MoP [Fm-3m]
functional: LDA
V/N: 14 A^3/atom
experimental value: MoP (P-6m2): volume 14.35 Å³/atom (diffraction)

AgInSb [Ima2]
functional: HSE06
V/N: 24 A^3/atom

ordered In$_{0.5}$Ga$_{0.5}$P [P3m1], at 1.5 GPa
functional: PBEsol
V/N: 22 A^3/atom

CaGe3S4 [Pm], -1.2% biaxial strain in the (010) plane
functional: BEEF-vdW
V/N: 22 A^3/atom

cotunnite-type CaH2 [Pnma]
functional: LDA
V/N: 11 A^3/atom
experimental value: volume 11.98 Å³/atom (diffraction)

Cs2LiScCl6 [Fm-3m], at 1 GPa
functional: HSE06
V/N: 27 A^3/atom
experimental value: Cs2LiScCl6 (R-3m) at ambient pressure: volume 27.66 Å³/atom (diffraction)

chalcopyrite CdSiAs$_2$
functional: r2SCAN
V/N: 24 A^3/atom

Ba$_2$PtAu [Amm2]
functional: SevenNet-l3i5 (machine-learned potential)
V/N: 33 A^3/atom

In$_4$LiI$_5$ [R$\bar{3}$m]
functional: r2SCAN+SOC
V/N: 39 A^3/atom

Ce$_6$Ga$_2$ON [Fm$\bar{3}$m]
functional: r2SCAN
remark: doubtful
V/N: 23 A^3/atom

Sr$_2$LiO$_2$Br [R$\bar{3}$m]
functional: r2SCAN
V/N: 22 A^3/atom

Mg2C [Fm-3m], +3% biaxial strain in the (001) plane
functional: r2SCAN
V/N: 14 A^3/atom

ZnBiI [Cmcm]
functional: LDA
V/N: 34 A^3/atom

Pb3HgSe3Te [R3m]
functional: PBEsol
V/N: 28 A^3/atom

ordered AuInSe$_{1.5}$S$_{0.5}$ [Pm]
functional: PBEsol+D3(BJ)
remark: doubtful: it relaxed to a cell whose proportions differ from the given one's by over 8%
V/N: 24 A^3/atom

K2NaLiZn2Se4 [C222]
functional: PET-OMAD-S (machine-learned potential)
V/N: 24 A^3/atom

TiV$_4$W [F$\bar{4}$3m]
functional: TM
V/N: 14 A^3/atom

C$_2$Si$_3$ [R3m]
functional: PBEsol
V/N: 12 A^3/atom

ZnInF$_6$ [R$\bar{3}$]
functional: PET-MAD-S 1.6 (machine-learned potential)
V/N: 13 A^3/atom

Sc3InN4 [P-43m]
functional: AM05
V/N: 15 A^3/atom

CoRuAu2 [I-4m2]
functional: LDA
V/N: 14 A^3/atom

Cu
functional: r2SCAN+rVV10
V/N: 11 A^3/atom
experimental value: volume 11.50 Å³/atom (diffraction)

Cs2K2Mg4Bi3Sb [I4mm]
functional: PET-OMat-S (machine-learned potential)
V/N: 37 A^3/atom

VPd [Pmma], +1.5% uniaxial strain along [100]
functional: MACE-MPA-0 (machine-learned potential)
V/N: 14 A^3/atom